Benchmark for C7H6S5 (P-1)

Volume: calculated: r²SCAN+rVV10 13.17 Å³/atom | lab: 13.97 Å³/atom (291 K, diffraction)